Calculations on HfMnAu4 (P4/mmm) (pressure: 16 GPa) with r²SCAN yield a magnetic moment of 0.68 μB per atom. With OFR2, we obtain for MnAgF6 (R-3) a magnetic moment of 0.25 μB per atom. Calculations on Au4MnCu (P2/m) with HISS yield a magnetic moment of 0.79 μB per atom. Calculations on CrMn2Ni (Fm-3m) with WC (remark: doubtful) yield a magnetic moment of 1.24 μB per atom. With sX-LDA, we obtain for BaCu3O4 (Cmmm) (+4.5% [001] uniaxial strain) (remark: doubtful) a magnetic moment of 0.12 μB per atom. Calculations on TaFeIr2 (I-4m2) with WC (remark: not the ground state) yield a magnetic moment of 0.55 μB per atom. Calculations on ScZrCoZn (P4mm) (shear strain of +3% between the [001] and [100] directions) with mBEEF yield a magnetic moment of 0.19 μB per atom. Calculations on HfVSi2O7 (C2) (pressure: 4.5 GPa) with HISS yield a magnetic moment of 0.27 μB per atom. With GGA-PBEsol, we obtain for Fe2Pt3Co (C2/m) a magnetic moment of 1.48 μB per atom. Calculations on Hf3VP4 (P3m1) with TM yield a magnetic moment of 0.09 μB per atom. Calculations on B2 NiMn (Pm-3m) (+1.5% [001] uniaxial strain) with HSE yield a magnetic moment of 2.50 μB per atom. With r2SCAN+D3(BJ), we obtain for Hf4VS6Se4 (P3m1) a magnetic moment of 0.07 μB per atom. With GGA-PBEsol, we obtain for Fe2Pt2Ga (C2/m) a magnetic moment of 1.12 μB per atom. Calculations on VFeCoSi (F-43m) (on the lattice of VFeCoGa) with optB88-vdW+SOC yield a magnetic moment of 0.49 μB per atom. As measured, VFeCoSi (alloy, Fm-3m) has a saturation moment per atom of 0.525 μB (film, 10 K, saturation magnetisation). Calculations on Mn3Si (Fm-3m) (-1.2% uniaxial strain along [001]) with WC yield a magnetic moment of 0.29 μB per atom. Calculations on RuCoPbO6 (P312) (pressure: 4 GPa) with LDA+U yield a magnetic moment of 0.11 μB per atom. With r²SCAN, we obtain for MnCoRuSn (Pmmm) a magnetic moment of 1.15 μB per atom. With GGA-PBEsol, we obtain for Fe7Ga (I4/mmm) a magnetic moment of 1.91 μB per atom. Calculations on RuWO5 (I4mm) with GGA-PBEsol yield a magnetic moment of 0.13 μB per atom. Calculations on NiGa2S4 (nickel thiogallate) (C2/m) with HSE12 yield a magnetic moment of 0.00 μB per atom. Calculations on PtNi2Ga (P4/mmm) with LAK yield a magnetic moment of 0.27 μB per atom. Calculations on CsNaMoCl6 (P312) (+1.2% biaxial strain in the (0001) plane) with r²SCAN yield a magnetic moment of 0.22 μB per atom. Calculations on GdBr2I (Cmcm) with MVS yield a magnetic moment of 1.75 μB per atom. With GGA-PBEsol, we obtain for Fe7Pd (Im-3m) a magnetic moment of 2.31 μB per atom. Calculations on CrAu4 (C2/m) with DFT-LDA yield a magnetic moment of 0.00 μB per atom. Calculations on Gd2B (R-3m) with PBEsol+U yield a magnetic moment of 5.31 μB per atom. With rMS-RPBEl, we obtain for L21 MnPd2In (pressure: 2.5 GPa) a magnetic moment of 1.10 μB per atom. Calculations on W3Fe (Fm-3m) with AM05 (remark: not the ground state) yield a magnetic moment of 0.46 μB per atom. With HSE, we obtain for Ca5VO6 (C2/m) (-2% uniaxial strain along [010]) (remark: not the ground state) a magnetic moment of 0.25 μB per atom. Calculations on VTe2 (P-3m1) with r2SCAN+SOC yield a magnetic moment of 0.45 μB per atom. Calculations on Ir3WO8 (Immm) with GGA-PBEsol yield a magnetic moment of 0.07 μB per atom. Calculations on HgMn3S2Te2 (R3m) (fixed HgZn3S2Te2 cell) with r2SCAN+rVV10 yield a magnetic moment of 1.85 μB per atom.